First-principles data

DFT-PBE predicts that alpha-PbF2 (Pnma) has a lattice parameter a of 6.573 angstrom, a unit cell dimension b of 3.942 angstrom and a unit-cell edge length c of 7.830 angstrom. Measurements on it find a = 6.427, b = 3.891, c = 7.636 Å (diffraction, on the paper's own axes). DFT-PBEsol predicts that orthorhombic BaAg2TiSe4 (I222, orthorhombic) has a lattice parameter a of 6.612 angstrom, a unit cell dimension b of 7.482 angstrom, a unit-cell edge length c of 8.375 angstrom, a density of 5.746 g/cm^3, an average nearest-neighbor distance of 2.554 angstrom and a minimum distance between any two atoms of 2.401 angstrom.